In the lab, TiS2 (C2/m) shows a volume of 39.12 Å³/atom (diffraction). Calculations on cubic TiS2 (Fd-3m) with r²SCAN yield a volume per atom of 19.7 A^3/atom.

Calculations on tetragonal In2CuPd3 (P4/mmm, No. 123) with r2SCAN+SOC yield an E_form of -0.44 eV atom⁻¹.

Calculations on tin substituting for antimony (Sn_Sb) (next to 4 Al) in rhombohedral Al3InP2Sb2 (R3m, No. 160) (sublattice concentration 1/8) with r2SCAN+D3(BJ) (remark: doubtful: the moment doesn't fit the electron count, so bands are partly filled on this k-mesh) yield a calculated width of the largest electronic gap close to E_F of 0.430 eV and a calculated energy gap between occupied and unoccupied states of 0.000 eV.

Calculations on a (10-10) film of Co3FeSc2 (≈8-Å-thick layer with the outermost Sc substituted by Nb, indices in the ordered crystal's lattice basis) with AM05 yield a total magnetic moment per atom of 0.39 μB per atom.

With GGA-PBEsol, we obtain for selenium substituting for nitrogen (Se_N) (next to 3 Al and 1 Ga) in monoclinic Al2Ga3In2N7 (Cm, No. 8) (sublattice concentration 1/21) a calculated width of the largest electronic gap close to E_F of 1.000 eV and a calculated energy gap between occupied and unoccupied states of 0.000 eV.

Calculations on Ni substituting for Fe in Ba3CaFe2O9 (P-3m1) (1 in 6) with HSE yield a calculated width of the largest electronic gap close to E_F of 1.308 eV, a calculated energy gap between occupied and unoccupied states of 0.229 eV, a total spin magnetic moment of the cell of 4 μ_B and a maximum atom-resolved spin moment of 2.733 μ_B.

Calculations on a neutral zinc vacancy defect (Vac_Zn) (next to 8 Pd and 4 Zn) in monoclinic Zn5Pd6Fe (C2/m, No. 12) (supercell size: 24 atoms) with GGA-PBEsol yield an average nearest-neighbor outward relaxation at the defect site of -0.019 Å and a displacement d_max of the most displaced host atom of 0.056 Å.

Calculations on the (11-20) surface of LiSrZnF6 (P312) (7.7 Å film) with r²SCAN yield a mean nearest-neighbour distance of 1.926 Å, a vertical distance between the film's topmost and bottommost nuclei of 6.824 Å and a shortest interatomic distance of 1.821 Å.

Calculations on bismuth substituting for tellurium (Bi_Te) (next to 3 Cd and 1 Mg) in monoclinic Cd3MgS3Te (Cm, No. 8) (sublattice concentration 1/4) with PBEsol+D3 (remark: doubtful) yield a total spin magnetic moment of the cell of 0.294 μ_B and a maximum atom-resolved spin moment of 0.135 μ_B.

Calculations on phosphorus substituting for selenium (P_Se) (next to 1 Ga and 3 Zn) in monoclinic GaZn2AgSe4 (Pm, No. 6) (sublattice concentration 1/16) with HSE yield a calculated width of the largest electronic gap close to E_F of 0.746 eV and a calculated energy gap between occupied and unoccupied states of 0.000 eV.

Calculations on Ge2Si (P21) with MACE-MPA-0 (machine-learned potential) yield an E_form of 0.20 eV atom⁻¹.

Calculations on monoclinic Al3Ru6Nb2Ti (C2/m, No. 12) with HSE yield a density of states within about 0.4 eV of the Fermi energy of 0.358 states/eV per atom.

Calculations on tetragonal AlGa3Co4 (P4/mmm, No. 123) with HSE (remark: doubtful: it includes the strain energy of another functional's geometry) yield an E_form of -0.16 eV atom⁻¹.

Calculations on a neutral gold vacancy defect (Vac_Au) (6-fold site) in hexagonal Au4PdSr (P-6m2, No. 187) (supercell size: 36 atoms) with optB88-vdW (remark: doubtful) yield a density of states within about 0.4 eV of the Fermi energy of 0.255 states/eV per atom.

Calculations on Hf2NiCu3Al2 (P3m1) with MACE-MPA-0 (machine-learned potential) yield an E_form of -0.41 eV atom⁻¹.

With HSE12s, we obtain for monoclinic Al5Ga2Ag (C2/m, No. 12) a density of states within about 0.4 eV of the Fermi energy of 0.306 states/eV per atom.

With HSE, we obtain for monoclinic Zn5HgSe3Te3 (Cm, No. 8) a calculated width of the largest electronic gap close to E_F of 1.395 eV and a calculated energy gap between occupied and unoccupied states of 1.395 eV.

Calculations on the (001) surface of NbSn (Cmcm) (11.1 Å film) with HSE yield a calculated energy band gap of 0.00 eV.

Calculations on magnesium substituting for zirconium (Mg_Zr) in scheelite-type ZrSiO4 (sublattice concentration 1/8) with r2SCAN+D3(BJ) yield a total spin magnetic moment of the cell of 2 μ_B and a maximum atom-resolved spin moment of 0.177 μ_B.

Calculations on a (10-10) film of AlZn2Pd6La3 (≈10-Å-thick layer with the outermost La substituted by Ce, indices in the ordered crystal's lattice basis) with GGA-PBEsol (remark: doubtful: the cells may differ in a second way, such as a distortion that only some of them made, so their differences needn't come from the stated change) yield a work function of 3.88 eV.

Calculations on neutral interstitial cesium (Cs_i) in double perovskite FeNaCs2Cl6 (Fm-3m, No. 225) (supercell size: 30 atoms) with r²SCAN yield a displacement d_max of the most displaced host atom of 1.542 Å.

Calculations on a neutral gallium antisite on the zirconium site (Ga_Zr) (15-fold site) in orthorhombic GaZr3O (Cmcm, No. 63) (supercell size: 30 atoms) with r2SCAN+D3(BJ)+SOC yield a density of states within about 0.4 eV of the Fermi energy of 0.530 states/eV per atom.

Calculations on the tetragonal Pt3Fe2Mo(110) surface (P4/mmm, No. 123) (7.6 Å thick film) with r²SCAN yield a surface energy per unit area of 2.47 J/m².

Calculations on Se substituting for Te in La2BiTe (R-3m) (1 in 7) with MS-PBEl yield a density of states within about 0.4 eV of the Fermi energy of 0.464 states/eV per atom.